IrGa2 (P-62m) | PET-MAD-S 1.6 (machine-learned potential) | bulk modulus 158 GPa
CoCuW2P4 (P-3m1) | HISS+SOC | density of states within about 0.2 eV of the Fermi level 0.310 states/eV per atom
trigonal Zn$_{2}$Cd$_{4}$SeTe$_{5}$ (P3m1, No. 156) | HSE | volume 32.1 Å³/atom
rhombohedral AgInS$_{2}$ (R$\bar{3}$m, No. 166) | r²SCAN | volume 19.9 Å³/atom [observed: volume = 19.76 Å³/atom (diffraction)]
triclinic TlIn$_{3}$H$_{4}$Se$_{4}$ (P1, No. 1) | HSE06+D3(BJ) | volume 23.3 Å³/atom
rhombohedral La$_{3}$Au$_{3}$SbAs$_{2}$H$_{3}$ (R3, No. 146) | GGA-PBEsol (remark: without LO-TO splitting) | highest zone-center phonon 1259 cm-1
trigonal MgCd$_{2}$Bi$_{2}$ (P$\bar{3}$m1, No. 164) | r²SCAN | volume 28.5 Å³/atom
monoclinic KNa$_{2}$PO$_{3}$S (Cm, No. 8) | M05-2X | calculated band gap 7.97 eV